Simulation summary

[DFT-HSE06] LiBaLuF6 [No. 149]: theoretical minimum direct band gap = 8.83 eV
[DFT-HSE06] rock-salt AgCl [Fm-3m]: theoretical minimum direct band gap = 4.61 eV; vs expt.: smallest direct gap = 5.1 eV (roughly, at an unstated temperature, from the absorption edge)
[DFT-HSE06] CaMg2P2 [No. 164]: theoretical minimum direct band gap = 3.19 eV
[DFT-HSE06] LiSbTe2 [No. 166]: theoretical minimum direct band gap = 1.19 eV
[PBE0] RbTaO2(OH)2 [No. 157]: theoretical minimum direct band gap = 6.21 eV, calculated density = 5.60 g cm⁻³
[DFT-HSE06] lead diiodide [No. 137]: theoretical minimum direct band gap = 2.69 eV; vs expt.: PbI2 (P-3m1): band gap = 2.55 eV (a direct gap, at about 4 K, from the exciton series)
[DFT-HSE06] ordered Cs0.5K0.5PdSe2 [No. 20]: theoretical minimum direct band gap = 1.67 eV
[DFT-HSE06] α-beryllium hydride: theoretical minimum direct band gap = 6.72 eV
[DFT-HSE06] BiCl2F [No. 62]: theoretical minimum direct band gap = 4.22 eV
[DFT-HSE06] cesium hexafluorohafnate [No. 164]: theoretical minimum direct band gap = 9.57 eV
[DFT-HSE06] Tl4ZnCl6 [No. 167]: theoretical minimum direct band gap = 4.16 eV, theoretical band gap including spin-orbit coupling = 3.82 eV
[r²SCAN+rVV10] PbF4 [R-3c]: theoretical minimum direct band gap = 3.01 eV